NiAs-type MnAs: theory against experiment

Bulk modulus
- measured: 28.8 GPa (single crystal, Reuss value from compliances measured by Dörfler and Bärner)
- calculated, DFT-r2SCAN: 69.7 GPa
- calculated, r2SCAN+rVV10: 73 GPa

Density
- measured: 6.17 g/cm³ (powder, 293 K)
- measured: 6.18 g/cm³
- measured: 6.3 g/cm³
- measured: 6.2 g/cm³ (hexagonal, X-ray diffraction)
- calculated, DFT-r2SCAN: 6.21 g/cm³
- calculated, OFR2: 6.81 g/cm³
- calculated, r2SCAN+rVV10: 6.31 g/cm³
- calculated, DFT-PBE: 6.76 g/cm³

Lattice constant a
- measured: 3.71 Å (NiAs type)
- measured: 3.72 Å (hP4)
- measured: 3.721 Å (hexagonal NiAs-type (alpha), 298 K, synchrotron powder XRD)
- measured: 3.719 Å (hexagonal NiAs-type, 300 K)
- calculated, DFT-PBE: 3.666 Å
- calculated, DFT-r2SCAN: 3.748 Å
- calculated, SCAN: 3.736 Å
- calculated, PBE0: 3.811 Å
- calculated, DFT (LDA): 3.372 Å
- calculated, rev-vdW-DF2: 3.616 Å
- calculated, rVV10: 3.701 Å
- calculated, DFT-PBEsol: 3.589 Å
- calculated, vdW-DF-cx: 3.6 Å
- calculated, revPBE+D3: 3.59 Å
- calculated, BLYP: 3.785 Å
- calculated, DFT-HSE06: 3.807 Å
- calculated, AM05: 3.568 Å
- calculated, revPBE: 3.73 Å

Formation energy
- measured: -59.9 kJ/mol, or -0.3104 eV/atom (formation enthalpy, powder)
- measured: -56.9 kJ/mol, or -0.295 eV/atom (formation enthalpy, 298.15 K)
- calculated, MACE-MPA-0 (machine-learned potential): -0.279 eV/atom
- calculated, PBE0: -0.4 eV/atom
- calculated, DFT-r2SCAN: -0.446 eV/atom
- calculated, DFT-HSE06: -0.409 eV/atom
- calculated, MS2: -0.337 eV/atom
- calculated, DFT-PBE: -0.213 eV/atom
- calculated, rev-vdW-DF2: -0.228 eV/atom
- calculated, OFR2: -0.321 eV/atom
- calculated, PET-OMat (a learned potential that was trained on PBE), at its own relaxed structure and not DFT's: -0.208 eV/atom
- calculated, BEEF-vdW, with its ensemble's spread: -0.243 eV/atom
- calculated, DFT-PBEsol: -0.193 eV/atom
- calculated, HSEsol: -0.437 eV/atom
- calculated, optB86b-vdW: -0.237 eV/atom
- calculated, DFT (LDA): -0.153 eV/atom

C33
- measured: 119 GPa (single crystal, inverted from compliances measured by Dörfler and Bärner)
- calculated, DFT-r2SCAN: 112 GPa

Plasma energy
- measured: 3.03 eV (polycrystal, optical measurement)
- calculated, DFT-r2SCAN: 5.11 eV
- calculated, r2SCAN, from the Fermi surface: 5.15 eV

C12
- measured: 12.7 GPa (single crystal, inverted from compliances measured by Dörfler and Bärner)
- calculated, DFT-r2SCAN: 57.7 GPa

Lattice constant c
- measured: 5.702 Å (pyrrhotite type, 293 K)
- measured: 5.69 Å (NiAs type)
- measured: 5.707 Å (hexagonal NiAs-type, 300 K, powder XRD)
- calculated, HSEsol: 5.86 Å
- calculated, HSE06+D3: 5.85 Å
- calculated, DFT (LDA): 5.543 Å
- calculated, PBE+D3: 5.312 Å
- calculated, DFT-HSE06: 5.949 Å
- calculated, r2SCAN+D4: 5.673 Å
- calculated, DFT-PBEsol: 5.278 Å
- calculated, BLYP: 5.625 Å
- calculated, DFT-r2SCAN: 5.71 Å
- calculated, r2SCAN+rVV10: 5.67 Å
- calculated, revTPSS: 5.465 Å
- calculated, optB86b-vdW: 5.468 Å
- calculated, DFT-PBE: 5.5 Å
- calculated, PBE0: 5.936 Å

C44
- measured: 37 GPa (single crystal, inverted from compliances measured by Dörfler and Bärner)
- calculated, DFT-r2SCAN: 59 GPa

C11
- measured: 49.8 GPa (single crystal, inverted from compliances measured by Dörfler and Bärner)
- calculated, DFT-r2SCAN: 126 GPa